formula; space group; functional; G [GPa]; modulus of elasticity [GPa]; lab value
TaMgN2; P63/mmc; r²SCAN; 167; 408; -
Cu5Pt6Ge; Cmmm; r²SCAN; 64; 174; -
C54-TiSi2; -; r²SCAN; 122; 288; shear modulus 115 GPa, Young's modulus 258.9 GPa (293 K)
monoclinic Al2SrO4; -; r2SCAN+rVV10; 49; 124; -
BaB2S4; Cc; r2SCAN+rVV10; 20; 50; -
Lu4Sr3O9; R32; r²SCAN; 57; 150; -
NbTi3C4; Pm-3m; r²SCAN; 209; 501; Ti0.75Nb0.25C (alloy, Fm-3m): Young's modulus 497 GPa (nanoindentation)
Bi2Pd2Sr; P21/m; r2SCAN+rVV10; 17; 47; -
Cu2RaO2; I41/amd; r²SCAN; 21; 57; -
GaTa4C3; P63/mmc; r²SCAN; 158; 392; -
YZnGe; P63/mmc; r²SCAN; 62; 150; -
CrScC2; P63/mmc; r2SCAN+rVV10; 143; 345; -
Zr3Al; Pm-3m; r²SCAN; 59; 149; Young's modulus 135 GPa (L1_2)
LuBi3O6; R-3; r²SCAN; 35; 87; -
δ-TiN; -; r²SCAN; 203; 495; shear modulus 173 GPa (Brillouin scattering), Young's modulus 350 GPa
BaGeS3; P21/c; r2SCAN+rVV10; 14; 37; -
CaBe2Ge2-type Ir2GdSi2; -; r²SCAN; 74; 196; -
Ti3GeO8; C222; r²SCAN; 69; 185; -
ordered Ga0.75Al0.25N; Pm; r2SCAN+rVV10; 118; 296; -
Ga4Bi3As; P-43m; r2SCAN+rVV10; 27; 69; -
ordered Ga0.8Al0.2As; R3m; r2SCAN+rVV10; 47; 117; -
rocksalt HfC; -; r²SCAN; 195; 463; shear modulus 179 GPa (rock salt), Young's modulus 421 GPa (298 K)
CuHfGe2; P4/nmm; r²SCAN; 78; 195; -
RbLaS2; R-3m; r2SCAN+rVV10; 24; 61; -